Q: What does DFT-r2SCAN give for K<sub>3</sub>SbO<sub>4</sub> [P2/c, monoclinic]?
A: The shear modulus is 21 GPa and the Young's modulus is 57 GPa.

Task: estimate the DFT-r2SCAN result for Sc6SiS5 [C2/m].
Answer: volume 18.2 Å³/atom

Task: estimate the PBEsol+DMFT at 600 K with a fixed double counting, paramagnetic result for Pd<sub>3</sub>Si [Pm-3m, cubic].
Answer: paramagnet's gap by DMFT 0.0 eV, mass enhancement by DMFT 1.06, electronic heat capacity coefficient γ by DMFT, per formula unit 1.5 mJ/(mol K²), largest instantaneous local moment along one axis by DMFT 0.72 μB and paramagnet's largest lasting local moment along one axis by DMFT 0.02 μB

Task: estimate the DFT-r2SCAN result for the (010) surface of β-AgVO3 [Cm].
Answer: surface energy 0.68 J/m2

Task: estimate the DFT-r2SCAN result for In<sub>2</sub>GeS [I-42d, tetragonal].
Answer: bulk modulus 52 GPa

Q: What does DFT-HSE06 give for Ca2BeN2 [C2/m]?
A: The calculated least direct gap is 2.27 eV.

Task: estimate the DFT-r2SCAN result for Y<sub>4</sub>Al<sub>4</sub>O<sub>11</sub> [P1, triclinic].
Answer: bulk modulus 186 GPa

Q: What does DFT-r2SCAN give for the (201) Ca<sub>5</sub>Ni<sub>3</sub> surface [C2/m, monoclinic] (no spin)?
A: The work function is 2.47 eV.

Task: estimate the DFT-r2SCAN result for NaGaZrO<sub>4</sub> [Pmc2<sub>1</sub>, orthorhombic].
Answer: magnetic moment 0.00 μB/atom

Task: estimate the DFT-r2SCAN result for Y<sub>4</sub>CoSn<sub>8</sub> [Pmm2, orthorhombic].
Answer: shear modulus 39 GPa and Young's modulus 98 GPa

Task: estimate the DFT-r2SCAN result for Ti<sub>4</sub>AlGe<sub>6</sub>Si [I-4m2, tetragonal].
Answer: bulk modulus 122 GPa

Task: estimate the DFT-r2SCAN result for Li<sub>2</sub>PtGa [F-43m, cubic].
Answer: volume 13.6 Å³/atom
Measurements on Li2PtGa (F-43m) find a volume of 13.97 Å³/atom (diffraction).

Task: estimate the DFT-PBEsol result for MnP-type IrSi [Pnma].
Answer: magnetic moment 0.00 μB/atom

Q: What does DFT-r2SCAN give for Zr<sub>5</sub>Ge<sub>4</sub> [Pnma, orthorhombic]?
A: The bulk modulus is 129 GPa.

Q: What does G0W0 with the Bethe-Salpeter equation (from r²SCAN) give for Al11O15N [P1]?
A: The calculated optical gap by G0W0 and the Bethe-Salpeter equation is 6.89 eV and the calculated binding energy of the exciton that the optical gap counts is 0.54 eV.

Q: What does DFT-r2SCAN give for AlZrN<sub>2</sub> [P4/mmm, tetragonal]?
A: The bulk modulus is 232 GPa.